crystal & space group & functional & volume [Å³/atom] & experiment \\
\hline
Ca2AuN & R-3m, #166 & DFT (r2SCAN) & 20.1 & Ca2AuN (Cmcm): volume 19.89 Å³/atom (diffraction) \\
GeAs2Te4 & P63mc & rev-vdW-DF2 & 28.2 & - \\
RbAc2GaSe5 & I4/mcm, #140 & hybrid DFT (HSE06) & 30.0 & - \\
TaNi5Te2 & I4/mmm & r2SCAN+rVV10 & 16.3 & - \\
Cs4Mg3GeI12 & R-3m, #166 & r2SCAN+rVV10 & 40.3 & - \\
TlAsO2 & P21/c, #14 & r2SCAN+rVV10 & 17.9 & - \\
hexagonal WSi2 & P6222, #180 & r2SCAN+rVV10 & 13.3 & WSi2 (I4/mmm): volume 13.48 Å³/atom (diffraction) \\
CsPr5Ru9Ir3Si10Bi2 & Pmm2, #25 & DFT (r2SCAN) & 19.4 & - \\
RbTaW6S14 & P-6, #174 & r2SCAN+rVV10 & 24.0 & - \\
BiIrSe & P213 & DFT (r2SCAN) & 21.3 & - \\
BeInAl2AsSe4 & P1, #1 & DFT (r2SCAN) & 24.0 & - \\
ScSBr & R3m & HSE06+D3 & 24.0 & - \\
AcNbO4 & I-4, #82 & r2SCAN+rVV10 & 15.2 & - \\
CaLa8Ru27Si17C & Cm, #8 & DFT (r2SCAN) & 16.4 & - \\
Ag5MgBeAl5Te12 & C2, #5 & HSEsol & 29.3 & - \\
Zr3Cd2B4 & P-3m1, #164 & r2SCAN+rVV10 & 14.1 & - \\
Ba3NiRu2O9 & P63/mmc & DFT (r2SCAN) & 13.4 & - \\
BaZn2O3 & Immm, #71 & DFT (r2SCAN) & 13.3 & - \\
Cu4ZnAl & P4/nmm, #129 & DFT (r2SCAN) & 12.2 & - \\
Sr4MgTe5 & R-3m, #166 & r2SCAN+rVV10 & 34.7 & - \\
NaLiSc2Te4 & R3m, #160 & r2SCAN+rVV10 & 27.1 & - \\
Zr8C5O4 & C2/m, #12 & DFT (r2SCAN) & 13.1 & - \\
CdAl2S4 & P-3m1, #164 & r2SCAN+rVV10 & 21.3 & CdAl2S4 (I-4): volume 22.82 Å³/atom (diffraction) \\
MgNi2Ge & Pnma, #62 & DFT (r2SCAN) & 13.9 & - \\